1. rock salt silver chloride, under 4 GPa: GFN1-xTB (tight binding) volume 20.6 Å³/atom; vs measured: AgCl (Fm-3m) at ambient pressure: volume = 21.33 Å³/atom (diffraction)
2. BN (F-43m), -1% biaxial strain in the (110) plane: PBEsol (remark: without LO-TO splitting) highest zone-center phonon frequency 1085 cm-1; vs measured: unstrained BN (F-43m): highest zone-centre phonon = 1054 cm⁻¹